trigonal Sn<sub>3</sub>Si<sub>3</sub>C<sub>4</sub>Ge<sub>2</sub> in P3m1, +1% axial strain in the [1-100] direction / rev-vdW-DF2 / electronic DOS in a window of about ±0.4 eV centered on the Fermi energy 0.150 states/eV per atom / E<sub>strained</sub> − E<sub>unstrained</sub> 0.583 meV per atom / tension-positive uniaxial stress 1.425 GPa
monoclinic ordered Sn<sub>0.125</sub>Ge<sub>0.875</sub>Te in Cm / rVV10 / min. optical phonon freq. at Γ (imag. as negative) 25.67 1/cm
rhombohedral Fe<sub>2</sub>Co<sub>2</sub>Ni in R3m / LDA / net magnetization 1.66 Bohr magnetons per atom
orthorhombic Ta<sub>2</sub>O<sub>5</sub> in Pmmn, -1.5% axial strain in the [001] direction / PBEsol / volume 13.6 Å^3/atom; vs lab value: unstrained Ta2O5 (Pmmm): volume 12.73 Å³/atom (diffraction)
tetragonal PbSn<sub>4</sub>Se<sub>5</sub> in I4/mmm, +2.4% (001) biaxial strain / PBEsol / volume 27.9 Å^3/atom
tetragonal Ti<sub>2</sub>RuCu in P4/mmm / optB86b-vdW / computed electronic band gap 0.00 eV
hexagonal Ag<sub>2</sub>O, +4.5% (0001) biaxial strain / r2SCAN / strain along the (0001) plane normal -5.603 %
CdSnTeSe in P-6m2 / rev-vdW-DF2 / density 4.962 g/cm^3 / mean nearest-neighbor separation 2.789 angstrom / cell length a 4.948 angstrom / unit-cell edge length c 13.82 angstrom / average nearest-neighbor distance at the 4-coordinate Sn site 2.918 angstrom
monoclinic CdMn<sub>2</sub>ZnTe<sub>4</sub> in Cm, +2% (001) biaxial strain / PBEsol / volume 31.2 Å^3/atom
AuAg3 in R-3m / PET-OMAD-S (machine-learned potential) / E<sub>f</sub> -0.02 eV/atom
orthorhombic Ni<sub>3</sub>Cd<sub>3</sub>AlAs in Pmm2 / PET-OMat-S (machine-learned potential) / volume 16.2 Å^3/atom
orthorhombic MoGeSi in Pmc2<sub>1</sub> / PET-OMAD-S (machine-learned potential) / min. optical phonon freq. at Γ (imag. as negative) 124.4 1/cm
CuTaCo2 in P4/mmm, on the lattice of TiTaCo2 / WC / electronic DOS in a window of about ±0.2 eV centered on the Fermi energy 1.178 states/eV per atom / average band velocity magnitude at E<sub>F</sub> 2.603 10⁵ m/s / spin polarisation near the Fermi level -1.46 % / highest spin moment of any atom 0.059 μ_B
trigonal CuCdGaO<sub>3</sub> in P3m1, pressurized to 8 GPa / AM05+U / electronic DOS in a window of about ±0.2 eV centered on the Fermi energy 0.315 states/eV per atom
monoclinic In<sub>3</sub>Cu<sub>5</sub>O<sub>4</sub> in C2/m / SCAN / electronic DOS in a window of about ±0.4 eV centered on the Fermi energy 0.221 states/eV per atom
cubic Sn<sub>2</sub>ZrTiO<sub>6</sub> in Fm-3m / MACE-MPA-0 (machine-learned potential) / volume 13.4 Å^3/atom
rhombohedral HfTaN<sub>2</sub> in R3m / PBE / volume 14.1 Å^3/atom
monoclinic InGaAlAs<sub>3</sub> in Cm / PBEsol / volume 24.5 Å^3/atom
BaCaTi2O6 in Amm2 / HSE03 / computed electronic band gap 3.40 eV
cubic ordered AlAs<sub>0.25</sub>P<sub>0.75</sub> in P-43m / PBE0@PBE / computed electronic band gap 2.61 eV
ordered InTe<sub>0.5</sub>Se<sub>0.5</sub>, two-dimensional crystal, biaxially strained in plane by -2% / PBE / E<sub>strained</sub> − E<sub>unstrained</sub> 5.794 meV per atom / mean normal membrane stress (tension positive) -1.229 N/m
Pt / r2SCAN+rVV10 / electronic DOS in a window of about ±0.2 eV centered on the Fermi energy 1.730 states/eV per atom / average band velocity magnitude at E<sub>F</sub> 4.412 10⁵ m/s
stannite Cu2CdSiTe4 in I-42m / r2SCAN / volume 28.0 Å^3/atom
trigonal KMgBiH6 in No. 156 / PBEsol / volume 14.7 Å^3/atom